K2P3 (space group Fmmm) was studied in hybrid DFT (HSE06), where its calculated band gap equals 1.30 eV.

Within DFT (r2SCAN), TeOF2 (space group P21) is found to have a calculated band gap of 4.86 eV.

Within rev-vdW-DF2, gallium germanium telluride (GaGeTe) (space group R-3m) is found to have a calculated band gap of 0.00 eV.

TlRa2PaO6 (space group C2/m) was studied in hybrid DFT (HSE06), where its calculated band gap equals 3.96 eV.

Experimentally, ZnAl2Se4 (I-4) has a band gap of 3.52 eV (13 K, optical energy gap). zinc aluminum selenide (ZnAl2Se4) (space group I-42m) was studied in DFT (r2SCAN), where its calculated band gap equals 2.69 eV.

IrSi3BAs4 (space group P1) was studied in hybrid DFT (HSE06), where its calculated band gap equals 2.14 eV.

Measurements on As2O3 (monoclinic, P21/c) find a band gap of 4.0 eV. Within r2SCAN+rVV10, arsenic trioxide (As2O3) (space group Fdd2) is found to have a calculated band gap of 3.82 eV.

Within DFT (r2SCAN), MnSc2VO6 (space group R3) is found to have a calculated band gap of 0.64 eV.

Within hybrid DFT (HSE06), aluminum orthoborate (AlBO3) (space group P2_1/c) is found to have a calculated band gap of 8.36 eV.

FeWN2 (space group P6_3/mmc) was studied in DFT-PBE, where its calculated band gap equals 0.00 eV.

Sr2PoTe4 (space group Cmmm) was studied in r2SCAN+rVV10, where its calculated band gap equals 1.12 eV.

HfTeS (space group Cm) was studied in r2SCAN+rVV10, where its calculated band gap equals 0.44 eV.